{"compound": "BaYCuS3", "space_group": "Cmcm", "system": "+3.38% shear strain between [001] and [010]", "method": "r2SCAN meta-GGA", "nearest-neighbor distance averaged over all atoms [Å]": 2.538, "d_min(Cu–first shell) [Å]": 2.325, "maximum first-shell Cu–neighbour separation r_max [Å]": 2.399}
{"compound": "Sn2Si2CGe3", "space_group": "Amm2", "method": "r2SCAN meta-GGA", "lowest optical phonon frequency at Γ (imaginary shown as negative) [cm⁻¹]": 50.37}
{"compound": "Zr₅Zn", "space_group": "P4/mmm, no. 123", "method": "MACE-MPA-0 (machine-learned potential)", "remark": "without LO-TO splitting", "maximum zone-center phonon frequency (no LO-TO splitting) [cm⁻¹]": 156}
{"compound": "HfRu₂B₂", "space_group": "I4/mmm, no. 139", "system": "at p = 12 GPa", "method": "r2SCAN+SOC", "volume per atom [Å³ per atom]": 11.5}
{"compound": "C (carbon)", "space_group": "Fd3̄m, no. 227", "system": "+1.2% strain applied along the [111] axis", "lab value": "unstrained C (diamond, Fd-3m): band gap = 5.5 eV (300 K)", "method": "DFT-LDA", "calculated bandgap [eV]": 4.13}
{"compound": "Ti3W2Ru", "space_group": "P4/mmm", "method": "SevenNet-0 (machine-learned potential)", "enthalpy of formation [eV per atom]": -0.42}
{"compound": "Rb₂ScGaBr₆", "space_group": "R3̄, no. 148", "method": "HSE06 hybrid DFT", "enthalpy of formation [eV per atom]": -1.72}
{"compound": "Re₃Ga", "space_group": "Fm3̄m, no. 225", "method": "DFT-LDA", "enthalpy of formation [eV per atom]": 0.24}
{"compound": "Na₃BiS₄", "space_group": "I4̄3m, no. 217", "method": "DFT-LDA", "hole effective mass (harmonic mean over directions) [m_e]": 0.989}
{"compound": "Lu₂Mn₃Fe", "space_group": "R3̄m, no. 166", "method": "PBEsol+DMFT", "largest long-lived d-shell local moment in the paramagnetic state [Bohr magnetons]": 1.060, "largest instantaneous d-shell magnetic moment [Bohr magnetons]": 2.321, "effective mass enhancement": 2.137}
{"compound": "Hf₈CuRuRh₂", "space_group": "I4/mmm, no. 139", "method": "DFT (PBEsol)", "C33 [GPa]": 209.8, "C44 [GPa]": 81.07, "VRH Poisson's ratio": 0.311, "longitudinal sound velocity v_l (polycrystalline) [km/s]": 4.221, "transverse sound velocity v_t of the polycrystalline aggregate [km/s]": 2.209, "Θ_D (elastic) [K]": 280.1}
{"compound": "Au₂CuAl", "space_group": "P4/mmm, no. 123", "method": "DFT (PBEsol)", "bulk modulus B [GPa]": 158}
{"compound": "TiPtS2Se2", "space_group": "P-3m1", "method": "rVV10", "volume per atom [Å³ per atom]": 21.2}
{"compound": "LuY₄", "space_group": "I4/m, no. 87", "system": "keeping the LaY₄ lattice", "method": "DFT (PBEsol)", "average DOS within approximately ±0.2 eV of the Fermi level [states/eV per atom]": 1.584, "Drude plasma energy ħω_p averaged over directions [eV]": 3.704, "intraband plasma energy for polarisation parallel to the basal plane [eV]": 3.528, "ħω_p,c [eV]": 4.032, "bulk resistivity × MFP, directional mean [10⁻¹⁶ Ω m²]": 12.04, "bulk resistivity × MFP, basal plane [10⁻¹⁶ Ω m²]": 13.21}
{"compound": "Pb₃CdSe₃Te", "space_group": "R3m, no. 160", "method": "optB88-vdW", "enthalpy of formation [eV per atom]": -0.54}
{"compound": "CaAuCd₃", "space_group": "I4mm, no. 107", "method": "r2SCAN+D3(BJ)-ATM", "enthalpy of formation [eV per atom]": -0.37}
{"compound": "SrGe₂S₃", "space_group": "P3̄m1, no. 164", "method": "r2SCAN meta-GGA", "effective mass of electrons [m_e]": 0.26}
{"compound": "Zr₂Co₂FeNi", "space_group": "C2/m, no. 12", "system": "keeping the Zr₂Co₂NiPd lattice", "method": "r2SCAN meta-GGA", "remark": "without LO-TO splitting", "maximum zone-center phonon frequency (no LO-TO splitting) [cm⁻¹]": 310}
{"compound": "ordered GeS₀.₅Se₁.₅", "space_group": "Cm, no. 8", "system": "ε_biax = -1.2% in the (001) plane", "method": "r2SCANh", "calculated bandgap [eV]": 1.98}
{"compound": "Cs₂SrMnI₆", "space_group": "Fm3̄m, no. 225", "method": "DFT-LDA", "remark": "doubtful", "effective mass of electrons [m_e]": 2.17}
{"compound": "BiGaO₂S", "space_group": "P4mm, no. 99", "method": "r2SCAN meta-GGA", "calculated direct gap E_g,dir [eV]": 2.729}
{"compound": "ordered Pt₂Ge₀.₅Si₀.₅", "space_group": "P4mm, no. 99", "method": "DFT (PBEsol)", "remark": "without LO-TO splitting", "maximum zone-center phonon frequency (no LO-TO splitting) [cm⁻¹]": 453}
{"compound": "ordered Sc₀.₅In₀.₅N", "space_group": "C2/m, no. 12", "method": "rVV10", "effective mass of electrons [m_e]": 0.46}
{"compound": "SiO2", "space_group": "C2", "system": "-0.75% uniaxial strain along [100]", "lab value": "unstrained SiO2 (P42/mnm): optical gap = 8.75 eV (single crystal, 290 K, optical absorption threshold)", "method": "r2SCAN+D4", "calculated direct gap E_g,dir [eV]": 6.541}
{"compound": "Pb₃In₂O₅Se", "space_group": "P4/mmm, no. 123", "method": "HSE12s", "effective mass of electrons [m_e]": 0.20}
{"compound": "CoCuGa₂", "space_group": "I4̄m2, no. 119", "method": "DFT (PBEsol)", "enthalpy of formation [eV per atom]": -0.18}
{"compound": "NaAgSe", "space_group": "Cmme", "method": "r2SCAN meta-GGA", "remark": "doubtful: it relaxed to a cell whose proportions differ from the given one's by over 8%", "effective mass of electrons [m_e]": 0.50}
{"compound": "InGaSSe₂", "space_group": "Cc, no. 9", "system": "-1.5% biaxial (010) strain at constant perpendicular cell length", "method": "DFT (PBEsol)", "strain energy per atom [meV atom⁻¹]": 2.684, "⟨σ_∥⟩ (tension positive) [GPa]": -1.174}
{"compound": "D03 Cu₃Al", "system": "+1.5% strain applied along the [111] axis", "method": "HSE06 hybrid DFT", "calculated bandgap [eV]": 0.00}
{"compound": "B2 ruthenium aluminide", "lab value": "volume = 13.39 Å³/atom (diffraction)", "method": "r2SCAN meta-GGA", "volume per atom [Å³ per atom]": 13.3}
{"compound": "BaSrPt₂Ge₆", "space_group": "Amm2, no. 38", "method": "r2SCAN meta-GGA", "remark": "without LO-TO splitting", "maximum zone-center phonon frequency (no LO-TO splitting) [cm⁻¹]": 232}
{"compound": "Cs4AuCl3", "space_group": "Pm-3m", "method": "BEEF-vdW", "VRH Poisson's ratio": 0.275, "longitudinal sound velocity v_l (polycrystalline) [km/s]": 2.197, "transverse sound velocity v_t of the polycrystalline aggregate [km/s]": 1.224, "Θ_D (elastic) [K]": 112.0}